[r2SCAN+D3(BJ)] trigonal Te [P3121], -1.6% biaxial strain in the (0001) plane (remark: without LO-TO splitting): maximum zone-center phonon frequency (no LO-TO splitting) = 135 cm-1; vs experimental value: unstrained Te (P3121): highest zone-centre phonon 141.2 cm⁻¹ (powder, Raman)
[SevenNet-0 (machine-learned potential)] Zr2CO [P63/mmc] (remark: without LO-TO splitting): maximum zone-center phonon frequency (no LO-TO splitting) = 530 cm-1
[PBEsol] ScInGa2S6 [P-3m1] (remark: without LO-TO splitting): maximum zone-center phonon frequency (no LO-TO splitting) = 355 cm-1
[rigid-ion Morse (force field)] TiSiO4 [I-4, #82] (remark: without LO-TO splitting): maximum zone-center phonon frequency (no LO-TO splitting) = 1058 cm-1
[CHGNet 0.3.0 (machine-learned potential)] MoSSe, sheet, +1% biaxial strain in its plane (remark: without LO-TO splitting): maximum zone-center phonon frequency (no LO-TO splitting) = 364 cm-1
[PBEsol] AuSbSSe [R3m] (remark: without LO-TO splitting): maximum zone-center phonon frequency (no LO-TO splitting) = 378 cm-1
[PET-OMat-S (machine-learned potential)] VMoB4 [P-6m2, #187] (remark: without LO-TO splitting): maximum zone-center phonon frequency (no LO-TO splitting) = 951 cm-1
[PBEsol] Tc2Al [I4/mmm, #139] (remark: without LO-TO splitting): maximum zone-center phonon frequency (no LO-TO splitting) = 346 cm-1
[GFN1-xTB (tight binding)] β-Sn, biaxial ε∥ = +2%, (001) plane (remark: without LO-TO splitting): maximum zone-center phonon frequency (no LO-TO splitting) = 192 cm-1; vs experimental value: unstrained Sn (β-Sn, I41/amd): highest zone-centre phonon 132.5 cm⁻¹ (Γ5 mode, neutron scattering)
[PBEsol] monoclinic NaOH [P21/m], +3% uniaxial strain along [010] (remark: without LO-TO splitting): maximum zone-center phonon frequency (no LO-TO splitting) = 3760 cm-1
[SevenNet-0 (machine-learned potential)] tetragonal NbRu, uniaxially strained by +1% along [110] (remark: without LO-TO splitting): maximum zone-center phonon frequency (no LO-TO splitting) = 50 cm-1
[SevenNet-0 (machine-learned potential)] Sr2NbZrO6 [P4/mmm] (remark: without LO-TO splitting): maximum zone-center phonon frequency (no LO-TO splitting) = 670 cm-1
[PET-OMat-S (machine-learned potential)] GaY3N4 [P-43m, #215] (remark: without LO-TO splitting): maximum zone-center phonon frequency (no LO-TO splitting) = 569 cm-1
[REBO (force field)] MoS2, sheet, +1.5% uniaxial strain in its plane, at right angles to a shortest lattice vector (remark: without LO-TO splitting): maximum zone-center phonon frequency (no LO-TO splitting) = 501 cm-1
[LDA] AgCd [Pm-3m, #221] (remark: without LO-TO splitting): maximum zone-center phonon frequency (no LO-TO splitting) = 146 cm-1
[MACE-MPA-0 (machine-learned potential)] SiGe5P8 [Pm, #6] (remark: without LO-TO splitting): maximum zone-center phonon frequency (no LO-TO splitting) = 452 cm-1
[PET-MAD-S 1.6+D3(BJ) (machine-learned potential)] Sc2GaIn3N6 [Cm, #8] (remark: without LO-TO splitting): maximum zone-center phonon frequency (no LO-TO splitting) = 646 cm-1
[PET-OMAD-S (machine-learned potential)] Pb2SSe, isolated sheet (remark: without LO-TO splitting): maximum zone-center phonon frequency (no LO-TO splitting) = 237 cm-1
[LDA] cubic NaTaO3 [Pm-3m], +2% biaxial strain in the (001) plane (remark: without LO-TO splitting): maximum zone-center phonon frequency (no LO-TO splitting) = 613 cm-1
[MACE-MPA-0 (machine-learned potential)] Si2CO6 [C222, #21] (remark: without LO-TO splitting): maximum zone-center phonon frequency (no LO-TO splitting) = 1206 cm-1
[Tersoff (force field)] SiGe [P-6m2, #187], biaxial ε∥ = -1.5%, (10-10) plane (remark: without LO-TO splitting): maximum zone-center phonon frequency (no LO-TO splitting) = 522 cm-1; vs experimental value: Si0.5Ge0.5 (diamond-type random alloy, Fd-3m): highest zone-centre phonon 490 cm⁻¹ (film, 300 K, Raman scattering)
[PBE+D3(BJ)] ZrTiS4 [P-3m1], +3% biaxial strain in the (0001) plane (remark: without LO-TO splitting): maximum zone-center phonon frequency (no LO-TO splitting) = 343 cm-1
[GFN1-xTB (tight binding)] 3C-GeC, uniaxially strained by +3.6% along [111] (remark: without LO-TO splitting): maximum zone-center phonon frequency (no LO-TO splitting) = 595 cm-1
[MACE-MPA-0 (machine-learned potential)] AuZn3 [P-6m2] (remark: without LO-TO splitting): maximum zone-center phonon frequency (no LO-TO splitting) = 174 cm-1
[PBE] CaFeH3 [Pm-3m, #221] (remark: without LO-TO splitting): maximum zone-center phonon frequency (no LO-TO splitting) = 1349 cm-1
[CHGNet 0.3.0 (machine-learned potential)] TiTa [Cmmm], +2.4% uniaxial strain along [100] (remark: without LO-TO splitting): maximum zone-center phonon frequency (no LO-TO splitting) = 150 cm-1
[PBEsol] α-Ti [P63/mmc], +1.8% shear strain between [0001] and [1-100] (remark: doubtful: differences from other cells or methods may come from unequal k-meshes, smearings or other settings; without LO-TO splitting): maximum zone-center phonon frequency (no LO-TO splitting) = 194 cm-1
[EAM (force field)] L10 NiFe [P4/mmm, #123], +2% biaxial strain in (001), no Poisson relaxation (remark: without LO-TO splitting): maximum zone-center phonon frequency (no LO-TO splitting) = 429 cm-1
[PBEsol] body-centered tetragonal ZnO (remark: without LO-TO splitting): maximum zone-center phonon frequency (no LO-TO splitting) = 572 cm-1; vs experimental value: ZnO (P63mc): highest zone-centre phonon 551.7 cm⁻¹ (single crystal, 10 K, inelastic neutron scattering)
[LDA] KHF2 [I4/mcm, #140], +2.4% biaxial strain in (110), no Poisson relaxation (remark: without LO-TO splitting): maximum zone-center phonon frequency (no LO-TO splitting) = 1733 cm-1; vs experimental value: unstrained KHF2 (I4/mcm): highest zone-centre phonon 1450 cm⁻¹ (infrared absorption between 90 and 293 K)
[PET-OMat-S (machine-learned potential)] La2TiFeO6 [P4/mmm, #123] (remark: without LO-TO splitting): maximum zone-center phonon frequency (no LO-TO splitting) = 665 cm-1
[PET-OMat-S (machine-learned potential)] GeSe, isolated sheet, +1.5% equibiaxial in-plane strain (remark: doubtful: it relaxed to a cell whose proportions differ from the given one's by over 8%; without LO-TO splitting): maximum zone-center phonon frequency (no LO-TO splitting) = 235 cm-1